PBEsol gives La substituting for Ti in anatase TiO2 in I41/amd (1 in 10) a substitution energy of 3.29 eV.

HSE03 predicts that orthorhombic HfZr3Bi4 in Pmmn, orthorhombic has a density of states within about 0.4 eV of the Fermi level of 0.512 states/eV per atom.

r²SCAN predicts that monoclinic AuZn5 (010) in P2_1/m, monoclinic (12.0 Å film) has a mean distance to the nearest neighbour of 2.590 Å, a distance between the film's outermost nuclei of 10.58 Å and a shortest distance between two atoms of 2.542 Å.

WC gives a thin (001)-oriented layer of MnSi2 (manganese disilicide) (about 15 Å thick) (remark: doubtful) a work function of 4.67 eV.

TASK gives a neutral N vacancy in LaSc2NO2 in P-3m1 (24-atom cell) a density of states within about 0.4 eV of the Fermi level of 0.319 states/eV per atom.

r²SCAN gives cubic IrRhIn2 (110) in Fm-3m, cubic (11.3 Å film) a work function of 4.78 eV.

HSE06 predicts that the (001) surface of MnGa12 in Im-3 (7.5 Å film) has a spin polarisation near the Fermi level of -3.94 % and a largest spin moment on one atom of 3.852 μB.

In the lab, Nb3Au (A15, Pm-3n) shows a band gap of 0 eV (a metal, no gap). r2SCAN+SOC predicts that Nb3Au in P4/mmm has a computed band gap of 0.00 eV.

HSE06 predicts that hexagonal Li2Ba2SbBi (11-20) in P-6m2, hexagonal (9.8 Å film) has an ionization energy of 3.41 eV.

HSE06 gives hexagonal Ca2Pd (10-10) in P-62m, hexagonal (6.8 Å film) (remark: doubtful: this k-mesh is coarse for a metal) an electron affinity of 2.81 eV.

r²SCAN predicts that a Ga dopant on a Pt site (next to 4 Al and 8 Pt) in tetragonal ScPt6Al in P4/mmm, tetragonal (1 in 24) has a density of states within about 0.4 eV of the Fermi level of 0.435 states/eV per atom.

r2SCAN+rVV10 predicts that Cl substituting for Te in W3MoSe6Te2 in Cm (1 in 4) has a computed gap between filled and empty levels of 0.000 eV.

When CsPbI3 (orthorhombic perovskite, Pnma) is measured, the ionisation energy is 6.25 eV (film, UPS with fitted band onset). TASK predicts that γ-caesium lead iodide (001) in Pnma, orthorhombic (8.8 Å film) has an ionization energy of 6.07 eV.

r²SCAN gives tetragonal Ca2CoNiN2 in P4_2/mnm, tetragonal a density of states within about 0.4 eV of the Fermi level of 0.350 states/eV per atom, a spin polarisation near the Fermi level of 46.82 % and a largest spin moment on one atom of 1.262 μB.

r²SCAN gives an O dopant on a N site (site 3 of 5) in orthorhombic Hf3Zr3CN5 in Pmm2, orthorhombic (1 in 10) a lattice constant a of 3.238 Å, a lattice constant b of 4.571 Å, a lattice constant c of 9.725 Å, a mean distance from the doped site to its 6 nearest neighbours of 2.365 Å and a change in volume per atom of 0.094 %.

Experimentally, undoped Rb2TeI6 (P4/mnc) has an optical gap of 1.43 eV (optical). HSE06 gives a neutral vacancy on the I sublattice (3-fold site) in vacancy-ordered double perovskite rubidium hexaiodotellurate in P4/mnc, tetragonal (36-atom cell) a computed widest gap near the Fermi level of 1.248 eV, a computed gap between filled and empty levels of 1.248 eV, a net spin moment of the cell of 1 μB and a largest spin moment on one atom of 0.400 μB.

optB88-vdW gives monoclinic Au4Sn2Bi3 (110) in C2/m, monoclinic (7.9 Å film) a density of states within about 0.2 eV of the Fermi level of 0.364 states/eV per atom.

SG4 gives monoclinic MgZn3S4 (010) in Cm, monoclinic (5.8 Å film) an electron affinity of 3.19 eV.

r²SCAN gives cubic Nb6CoRh in Pm-3, cubic a lattice constant a of 5.104 Å, a density of 8.982 g/cm³, a mean distance to the nearest neighbour of 2.614 Å and a mean distance from Nb to its 14 nearest neighbours of 2.966 Å.

optB88-vdW gives tetragonal Mg7Sn (100) in I4/mmm, tetragonal (6.7 Å film) a work function of 3.23 eV.

MS-PBEl gives ZrI2Cl in Ama2 a density of states within about 0.4 eV of the Fermi level of 0.454 states/eV per atom.

AM05 predicts that L12 Co3Pd (111) (8.3 Å film) (remark: doubtful: it includes the strain energy of another functional's geometry) has a surface energy of 2.33 J/m².

r²SCAN gives orthorhombic CrAg3S4 in Fmm2, orthorhombic a density of states within about 0.4 eV of the Fermi level of 0.397 states/eV per atom, a spin polarisation near the Fermi level of 61.62 % and a largest spin moment on one atom of 1.590 μB.

HSE06 gives a B dopant on a C site (site 1 of 2) in hexagonal V4GaC3 in P6_3/mmc, hexagonal (5.56% B) a density of states within about 0.4 eV of the Fermi level of 0.284 states/eV per atom.

Experiment gives undoped YInO3 (P63cm) a band gap of 3.8 eV (powder, diffuse reflectance edge). HSE06 predicts that a Ba dopant on an Y site (site 2 of 2) in hexagonal YInO3 (yttrium indium oxide) in P6_3cm, hexagonal (1 in 6) has a computed widest gap near the Fermi level of 3.233 eV, a computed gap between filled and empty levels of 0.000 eV, a net spin moment of the cell of 1 μB and a largest spin moment on one atom of 0.100 μB.

HSE06 gives a Sn dopant on a Ga site in tetragonal CaPtPdGa2 in I-4m2, tetragonal (1 in 10) (remark: doubtful: it includes the strain energy of another functional's geometry) a substitution energy of 0.42 eV.

r2SCAN+D3(BJ)-ATM+SOC predicts that the (11-20) surface of RbMgRhCl6 in P312 (12.5 Å film) (remark: doubtful: it includes the strain energy of another functional's geometry) has a surface energy of 0.44 J/m².

r²SCAN predicts that trigonal GdLa2O3 in P-3m1, trigonal has a density of states within about 0.2 eV of the Fermi level of 0.449 states/eV per atom, a spin polarisation near the Fermi level of -11.19 %, a shear modulus (Hill average) of 72.13 GPa, a Young's modulus (Hill average) of 183.5 GPa, an elastic constant C11 of 228.8 GPa and an elastic constant C12 of 71.18 GPa.

HSE06 gives an Au dopant on a Pt site (11-fold site) in trigonal Pt2Ge in P31m, trigonal (1 in 18) a density of states within about 0.4 eV of the Fermi level of 0.124 states/eV per atom.

r²SCAN predicts that the (101) surface of MgZr4Rh5 in P4/mmm (12.7 Å film) has a density of states within about 0.2 eV of the Fermi level of 0.721 states/eV per atom.

vdW-DF3-opt2 predicts that La2PtN2 in Fmmm has a density of states within about 0.4 eV of the Fermi level of 0.192 states/eV per atom.

PBEsol+D3 predicts that a sheet of GeP in R3m (1 layer) has an ionization energy of 5.81 eV.